crystal & symmetry & case & theory & remark & highest Γ-point phonon frequency [cm⁻¹] & experiment \\
\hline
Lu4OSb2 & I4/mmm, no. 139 & - & MACE-MPA-0 (machine-learned potential) & doubtful: it relaxed to a cell whose proportions differ from the given one's by over 8%; without LO-TO splitting & 329 & - \\
InGaAlSb3 & P3m1 & - & DFT (PBEsol) & without LO-TO splitting & 311 & - \\
Fe5W3 & Im-3m & - & PET-OMat-S (machine-learned potential) & without LO-TO splitting & 249 & - \\
cubic BaF2 & Fm-3m & - & revTPSS & without LO-TO splitting & 243 & highest zone-centre phonon = 240.9 cm⁻¹ (fluorite, single crystal, 300 K, Raman spectroscopy) \\
Ga4Se3Te & P3m1, no. 156 & -2.4% uniaxial strain parallel to [11-20] & SevenNet-l3i5+D3(BJ) (machine-learned potential) & without LO-TO splitting & 277 & - \\
AlB4N4P & R3m, no. 160 & - & PET-OMat-S (machine-learned potential) & without LO-TO splitting & 1141 & - \\
fluorite-type CoSi2 & Fm-3m, no. 225 & - & DFT-LDA & without LO-TO splitting & 349 & - \\
cubic perovskite BaO3Zr & - & - & DFT (PBE) & without LO-TO splitting & 470 & highest zone-centre phonon = 516 cm⁻¹ (cubic perovskite, single crystal, infrared reflectivity with Kramers-Kronig analysis) \\
C & - & sheet, +1.6% biaxial strain in its plane & AM05 & without LO-TO splitting & 1516 & - \\
indium nitride InN & - & -2.25% isotropic strain within the (0001) plane & PET-OMat-S+D3(BJ) (machine-learned potential) & without LO-TO splitting & 575 & InN (F-43m): highest zone-centre phonon = 457 cm⁻¹ (film, Raman scattering) \\
Na2CaOF2 & P4/mmm & -1% biaxial strain in the (001) plane & DFT (PBEsol) & without LO-TO splitting & 393 & - \\
PbSi5Ge6 & Cm & - & SevenNet-l3i5 (machine-learned potential) & without LO-TO splitting & 352 & - \\
Na3CuCl4 & P-43m & on the lattice of Na3CuBr4 & DFT (PBE) & without LO-TO splitting & 163 & - \\
In2SeTe & R3m, no. 160 & - & optB86b-vdW & without LO-TO splitting & 204 & - \\
ZrO2 & I41/amd & on the lattice of TiO2 & DFT (PBE) & without LO-TO splitting & 852 & unstrained ZrO2 (monoclinic, P21/c): highest zone-centre phonon = 757 cm⁻¹ (highest Raman-active mode, Raman spectroscopy) \\
Hg2Mg2S3Se & R3m, no. 160 & - & MACE-MPA-0 (machine-learned potential) & without LO-TO splitting & 348 & - \\
Co4GePb & P-6m2, no. 187 & - & SevenNet-0 (machine-learned potential) & without LO-TO splitting & 233 & - \\
BrNiS & Pmmn, no. 59 & - & vdW-DF & without LO-TO splitting & 328 & - \\
sodium osmium calcium oxide NaOsCa2O6 & Fm-3m, no. 225 & - & MACE-MPA-0 (machine-learned potential) & without LO-TO splitting & 827 & - \\
gallium aluminum phosphide GaAl7P8 & Pm, no. 6 & +2% uniaxial strain parallel to [010] & r2SCAN meta-GGA & without LO-TO splitting & 434 & - \\
copper oxide CuO & - & freestanding sheet & DFT (PBEsol) & without LO-TO splitting & 607 & - \\
Cd2SnGeO6 & R3 & - & DFT (PBEsol) & without LO-TO splitting & 704 & - \\
CuGa5Se8 & F-43m & on the lattice of CuAl5Se8 & DFT (PBEsol) & without LO-TO splitting & 261 & - \\
hafnium zirconium oxide HfZrO4 & P-4m2, no. 115 & - & DFT (PBE) & without LO-TO splitting & 637 & - \\